| Formula | Symmetry | Functional | V/N [Å3/atom] | experiment |
|---|---|---|---|---|
| SnSiGe2 | Cm | LDA | 23.8 | - |
| Sb6SSe4Te4 | Cm | PET-MAD-S 1.6+D3(BJ) (machine-learned potential) | 29.4 | - |
| Hg2GeSe4 | C2 | SevenNet-0 (machine-learned potential) | 28.7 | Hg2GeSe4 (I-4): volume 25.87 Å³/atom (150 K, diffraction) |
| HfSi3O8 | Immm | r2SCAN | 9.0 | - |